According to HSE06, Rh2ZnPdBi8 (I4/mmm) has an average volume per atom of 25.8 Å³ per atom. At the PBEsol level, Co (R-3m) shows an average volume per atom of 10.4 Å³ per atom. When Co (Fm-3m) is measured, the volume is 11.13 Å³/atom (diffraction). According to PBEsol, TaMnAl2 (P4/mmm) has an average volume per atom of 14.4 Å³ per atom. At the PBEsol level, Cu2SnSeS2 (Cc) shows an average volume per atom of 20.6 Å³ per atom. According to PET-OMat-S (machine-learned potential), Fe3Al5 (P4/mmm) has an average volume per atom of 12.5 Å³ per atom. At the SCAN+rVV10 level, Al6C3N2 (R-3m) (12 GPa) shows an average volume per atom of 10.5 Å³ per atom. In experiments on Al6C3N2 (R-3m) at ambient pressure, the volume is 11.08 Å³/atom (diffraction). At the PBEsol level, Pb4Sn3S6Se (Cm) (uniaxial strain ε = +1% along [010]) shows an average volume per atom of 25.2 Å³ per atom. At the MACE-MPA-0 (machine-learned potential) level, Nb12MoW3 (I4/mmm) ((001) in-plane biaxial strain of -0.5%) shows an average volume per atom of 17.5 Å³ per atom. According to rev-vdW-DF2, PtNb2S6 (C2/m) ((001) in-plane biaxial strain of +1.2%) has an average volume per atom of 19.6 Å³ per atom. At the SOGGA level, ZrAu2Al (P63/mmc) (-1.6% biaxial strain in the (0001) plane) shows an average volume per atom of 17.6 Å³ per atom. According to LDA, Mg4CuGa (I422) (8 GPa) has an average volume per atom of 16.2 Å³ per atom. At the HISS level, CaSiS3 (Pm-3m) shows an average volume per atom of 19.0 Å³ per atom. At the PBEsol level, K2In2S3Te (C2) (+1% biaxial strain in the (010) plane) shows an average volume per atom of 31.6 Å³ per atom. According to PBEsol, Mg2PtPd3 (Cmmm) has an average volume per atom of 15.2 Å³ per atom. At the LDA level, HgBeP (P6_3/mmc) shows an average volume per atom of 16.5 Å³ per atom. According to PBEsol, AgGe (P6/mmm) has an average volume per atom of 19.9 Å³ per atom. According to optB88-vdW, C6H18BGaO (P2_1/c) (2 GPa) has an average volume per atom of 7.6 Å³ per atom. Measurements on C6H18BGaO (P21/c) at ambient pressure find a volume of 9.26 Å³/atom (190 K, diffraction). According to PET-OMAD-S (machine-learned potential), Cd2Hg3S3Se2 (Imm2) has an average volume per atom of 26.4 Å³ per atom. At the WC level, rhombohedral Bi (R-3m) ((10-10) in-plane biaxial strain of +2%) shows an average volume per atom of 35.4 Å³ per atom. When unstrained Bi (R-3m) is measured, the volume is 34.99 Å³/atom (4 K, diffraction). According to PBEsol, ZnPbP2 (Aem2) has an average volume per atom of 23.5 Å³ per atom. According to GAM, CsRbIrCl4Br2 (I-4m2) (+2.4% biaxial strain in the (001) plane) has an average volume per atom of 32.2 Å³ per atom. According to HSE06, KPrS2 (R-3m) has an average volume per atom of 27.9 Å³ per atom. Experiment gives KPrS2 (R-3m) a volume of 27.77 Å³/atom (302 K, diffraction). At the HSE06 level, KTlO (C2/m) (uniaxial strain ε = -0.8% along [100]) shows an average volume per atom of 23.8 Å³ per atom. Experimentally, unstrained KTlO (C2/m) has a volume of 23.41 Å³/atom (diffraction). According to r2SCAN+D3(BJ), Sb2Se3 (P-3m1) has an average volume per atom of 27.5 Å³ per atom. When Sb2Se3 (Pnma) is measured, the volume is 27.09 Å³/atom (diffraction).